## Hg3Bi4Sb2 (space group C2/m)
r2SCAN+rVV10 results
volume: 30.7 Å³ per atom

## WCu2O5 (space group C2/m)
HSE06 results
volume: 13.9 Å³ per atom

## Sr3ZnNb2O9 (space group P-3m1)
r²SCAN results
volume: 12.9 Å³ per atom

## Ca2P2Se6 (space group P21/c)
r²SCAN results
volume: 25.3 Å³ per atom
measured: volume = 24.90 Å³/atom (diffraction)

## CoBaSi2 (space group Cmcm)
r²SCAN results
volume: 20.9 Å³ per atom

## Heusler InCu2Sc (space group Fm-3m)
r2SCAN+rVV10 results
volume: 15.9 Å³ per atom
measured: volume = 16.09 Å³/atom (diffraction)

## TaCuCs2Se4 (space group Fddd)
r2SCAN+rVV10 results
volume: 33.0 Å³ per atom

## Ba4MgC4N8F2 (space group I-4)
r²SCAN results
volume: 17.8 Å³ per atom

## AlK2H5 (space group P4/mmm)
r²SCAN results
volume: 15.4 Å³ per atom

## Hf3Li5Se8 (space group P4332)
r2SCAN+rVV10 results
volume: 19.9 Å³ per atom

## NiAs-type nickel(II) telluride (space group P63/mmc), spin polarisation off
r²SCAN results
volume: 18.3 Å³ per atom
measured: NiTe (P63/mmc): volume = 18.15 Å³/atom (diffraction)

## TiYB4 (space group Pbam)
r²SCAN results
volume: 10.6 Å³ per atom

## cubic NbBaO3
r²SCAN results
volume: 13.8 Å³ per atom
measured: volume = 13.18 Å³/atom (diffraction)

## monoclinic double perovskite MnSr2TeO6
r2SCAN+U results
volume: 13.0 Å³ per atom

## Ni3Mn (space group I4/mmm)
r²SCAN results
volume: 11.2 Å³ per atom
measured: Ni3Mn (Pm-3m): volume = 11.60 Å³/atom (diffraction)

## BiCaLi (space group Pnma)
r²SCAN results
volume: 26.0 Å³ per atom

## CoFeAs4 (space group P2/m)
r²SCAN results
volume: 15.3 Å³ per atom

## Ti5Te8 (space group C2/m)
r2SCAN+rVV10 results
volume: 25.8 Å³ per atom

## zinc-blende CuCl (space group F-43m)
r²SCAN results
volume: 19.2 Å³ per atom
measured: volume = 19.90 Å³/atom (diffraction)

## Y3Zr2N4 (space group P-3m1)
r²SCAN results
volume: 15.2 Å³ per atom

## Er5Ge3N (space group P63/mcm)
r2SCAN+rVV10 results
volume: 20.6 Å³ per atom

## FeSbO4 (space group I41md)
HSE06 results
volume: 11.0 Å³ per atom

## PtFe2 (space group Fd-3m)
r²SCAN results
volume: 13.0 Å³ per atom

## Cu3BiS4 (space group Pmn21)
r²SCAN results
volume: 20.1 Å³ per atom